With r²SCAN+rVV10, we obtain for Yb2O3 (R-3c) a volume of 13.6 Å^3/atom. Experimentally, Yb2O3 (Ia-3) has a volume of 14.18 Å³/atom (diffraction). Calculations on Be₄MnSc (#216) (non-spin-polarized) with r2SCAN yield a volume of 10.4 Å^3/atom. Calculations on B₄U (#127) with PBE yield a volume of 9.7 Å^3/atom. Measurements on it find a volume of 9.96 Å³/atom (diffraction). With r²SCAN+rVV10, we obtain for valentinite (O₃Sb₂) (non-spin-polarized) a volume of 16.3 Å^3/atom. Measurements on O3Sb2 (Pccn) find a volume of 16.50 Å³/atom (diffraction). With PBE, we obtain for B₄CoCr₅ (#83) (non-spin-polarized) a volume of 8.8 Å^3/atom. With r²SCAN+rVV10, we obtain for LuO₃Ti (#62) a volume of 11.1 Å^3/atom. Calculations on CNbSeTi (#62) with PBE yield a volume of 14.2 Å^3/atom. Calculations on Cs₂O₉V₄ (#122) with r²SCAN+U yield a volume of 16.8 Å^3/atom. Calculations on MnO₃Si (#148) with r²SCAN+U yield a volume of 9.5 Å^3/atom. In experiments on MnO3Si (P-1), the volume is 11.50 Å³/atom (diffraction). Calculations on Mg4CdS5 (C2/m) with r²SCAN+rVV10 yield a volume of 18.0 Å^3/atom. With r2SCAN, we obtain for gamma-BrCu a volume of 22.6 Å^3/atom. In experiments on it, the volume is 23.09 Å³/atom (diffraction). With r2SCAN, we obtain for AlScSi (#109) a volume of 18.4 Å^3/atom. Calculations on F₈GePd (#5) with r2SCAN yield a volume of 11.7 Å^3/atom. With r2SCAN, we obtain for BrCaO₆ (#9) a volume of 15.0 Å^3/atom. With PBE, we obtain for LaSn (#63) a volume of 32.2 Å^3/atom. With PBE, we obtain for B₃Ca₂H₁₃ (#6) a volume of 9.7 Å^3/atom.